Calculated properties

GaIn₃As₄ in Amm2 | PET-MAD-S 1.6 (machine-learned potential) | heat of formation: -0.30 eV per atom
CrTiZrN3 in I4mm, (110) surface, 4.3 Å film | r²SCAN+rVV10 | near-Fermi-level density of states (DOS, window half-width ≈ 0.2 eV): 0.419 states/eV per atom | spin polarization near the Fermi level: 1.42 % | largest on-site spin moment: 2.809 Bohr magnetons
Co₃Si in Pm-3m | DFT-PBEsol | near-Fermi-level density of states (DOS, window half-width ≈ 0.2 eV): 1.376 states/eV per atom | average band velocity magnitude at EF: 1.929 10⁵ m/s | spin polarization near the Fermi level: -33.88 % | largest on-site spin moment: 0.371 Bohr magnetons
orthorhombic GeS in Pnma, sheet, 2 layers | r²SCAN+rVV10 | E_vac − E_CBM: 3.47 eV; vs observed: GeS (Pnma): electron affinity = 4.11 eV (photoemission ionisation energy minus band gap)
Zn₆CuZr₂, (0001)-oriented film, thickness ≈ 11 Å, indices referred to the ordered cell, Ag substituted for the outermost Zn | DFT-PBEsol | avg. NN distance rNN: 2.565 Å | separation of the outermost nuclei along the surface normal: 9.569 Å | nearest-neighbor distance between a substituted site and the rest of the film: 2.565 Å
In₂Bi₂Sb₂Te₉, Sn on the Bi site in a sheet, 1 out of 4 | DFT-PBEsol | substitutional energy: 0.10 eV
L12 TiPd3 in Pm-3m, As substituting for Pd, 1 in 24 | DFT (LDA) (remark: doubtful: it includes the strain energy of another functional's geometry) | substitutional energy: 1.90 eV
Al₃Ga₃P₅As in P2, Zn on the Al site (next to 1 As and 3 P), 1 out of 6 | DFT-HSE06 (remark: doubtful: it includes the strain energy of another functional's geometry) | substitutional energy: 1.82 eV
Mn3Ga2Al2, (100) film, about 8 Å thick (on the ordered crystal's own axes), with In for the outermost Al | DFT (LDA) | electron work function: 4.66 eV
Bi₂S₂Se, two-dimensional structure | DFT-PBEsol | E_vac − E_CBM: 5.35 eV
NaCuHf2Se5 in P21/m, Zn substituting for Cu, 1 in 4 | DFT-r2SCAN | computed largest energy gap near the Fermi level: 0.860 eV | computed energy gap between occupied and unoccupied states: 0.000 eV
RhPdZnGa in P4mm, neutral Rh-on-Pd antisite, 32-atom cell | vdW-DF2 | near-Fermi-level density of states (DOS, window half-width ≈ 0.4 eV): 0.326 states/eV per atom